DFT results

tetragonal TiVTa₆ in P4/mmm was studied in PET-MAD-S 1.6 (machine-learned potential), where its mean atomic volume equals 17.5 Å3/atom. Within LDA, cubic Ba₂NbSnO₆ in Fm3̄m is found to have a ΔHf of -2.85 eV per atom. LaBi2As in C2/m was studied in PBEsol, where its near-Fermi-level density of states (DOS, window half-width ≈ 0.4 eV) equals 0.552 states/eV per atom and its highest zone-center phonon frequency of the computed cell equals 121.5 1/cm. rhombohedral ZrS₂ in R3̄m (-1% biaxial strain in the (0001) plane) was studied in MACE-MPA-0+D3(BJ) (machine-learned potential), where its strain energy equals 2.471 meV/atom and its average in-plane normal stress (+ tensile, − compressive) equals -1.801 GPa. Within PET-OMat-S (machine-learned potential), orthorhombic HfZr₂CN₂ in Immm is found to have a modulus of rigidity (Hill average) of 149.3 GPa, a Young's modulus (Voigt–Reuss–Hill average) of 369.4 GPa, a ν (Hill average) of 0.237, a polycrystalline longitudinal sound velocity of 6.927 km/s, a transverse acoustic velocity vT in polycrystalline form of 4.067 km/s and a Debye temperature from elastic wave velocities of 581.6 K. cubic double perovskite Sr2MnWO6 in Fm-3m was studied in HSE06, where its mean atomic volume equals 13.0 Å3/atom. When Sr2MnWO6 (P21/c) is measured, the volume is 12.92 Å³/atom (diffraction). pyrochlore Lu2V2O7 in Fd-3m (at 12 GPa) was studied in r2SCAN, where its min. optical phonon freq. at Γ (imag. as negative) equals 45.10 1/cm. Hf3TaP in Pm-3m was studied in r2SCAN (remark: without LO-TO splitting), where its top zone-centre optical mode equals 523 1/cm. Within r2SCAN-L, RuGe2 in I4/mcm is found to have a near-Fermi-level density of states (DOS, window half-width ≈ 0.4 eV) of 0.535 states/eV per atom. Within MS2, triclinic Na₂InSbI₃Br₃ in P1 is found to have a computed energy band gap of 1.56 eV. Within r2SCAN, trigonal SrCa₂O₃ in P3̄m1 (at 6 GPa) is found to have an a-axis length of 3.425 Å, a unit-cell parameter c of 8.419 Å, a crystallographic density Dx of 4.189 g/cm3, an average distance from each atom to its closest neighbor of 2.408 Å, a shortest bond length from O to its first coordination sphere of 2.391 Å and a distance from O to its farthest first-shell neighbor of 2.495 Å. Within N12-SX, Ni6BiSb in Cmmm is found to have a computed energy band gap of 0.00 eV.